{"formula": "orthorhombic CuTe", "xc": "r²SCAN", "energy of formation [eV per atom]": -0.08, "expt.": "formation enthalpy -23.6 kJ/mol (powder, 298 K, emf)"}
{"formula": "Hg3Se2Br2", "sg": "C2/m, No. 12", "xc": "vdW-DF-cx", "energy of formation [eV per atom]": -0.33}
{"formula": "rocksalt LaS", "sg": "Fm-3m, No. 225", "xc": "GGA-PBEsol", "energy of formation [eV per atom]": -2.24, "expt.": "formation enthalpy -456 kJ/mol (298 K)"}
{"formula": "WAl4", "sg": "Cm, No. 8", "xc": "vdW-DF3-opt2", "energy of formation [eV per atom]": -0.15}
{"formula": "chlorargyrite (AgCl)", "xc": "PBE0", "energy of formation [eV per atom]": -0.61, "expt.": "formation enthalpy -127.07 kJ/mol (cerargyrite, 298 K)"}
{"formula": "Na2B8O13", "sg": "P21/c, No. 14", "xc": "PET-OMATPES (a learned potential that was trained on r2SCAN), at its own relaxed structure and not DFT's", "energy of formation [eV per atom]": -2.55, "expt.": "formation enthalpy -5902.8 kJ/mol (298 K)"}
{"formula": "LaAu", "sg": "Pnma", "xc": "rVV10", "energy of formation [eV per atom]": -0.85}
{"formula": "KCN", "sg": "Pmmn, No. 59", "xc": "HSE06+D3", "energy of formation [eV per atom]": -0.32, "expt.": "KCN (Fm-3m): formation enthalpy -28.1 kcal/mol (298 K)"}
{"formula": "zincblende MnS", "xc": "SCAN", "energy of formation [eV per atom]": -1.05, "expt.": "formation enthalpy -47.6 kcal/mol (β, sphalerite, 298 K)"}
{"formula": "Zr3Al", "sg": "Pm-3m, No. 221", "xc": "vdW-DF2", "energy of formation [eV per atom]": -0.28}
{"formula": "L12 ScAl3", "sg": "Pm-3m", "xc": "vdW-DF-cx", "energy of formation [eV per atom]": -0.48, "expt.": "formation enthalpy -174 kJ/mol (L12 ordered cubic, 300 K)"}
{"formula": "Li3NiCoMnO6", "sg": "C2, No. 5", "xc": "HSEsol", "energy of formation [eV per atom]": -1.89}